Simulation summary

| crystal | symmetry | functional | bulk modulus B [GPa] | measured |
|---|---|---|---|---|
| MgAl₂O₄ spinel | No. 227 | MACE-MPA-0 (machine-learned potential) | 186 | bulk modulus = 194 GPa (cubic spinel, single crystal, high-pressure single-crystal XRD) |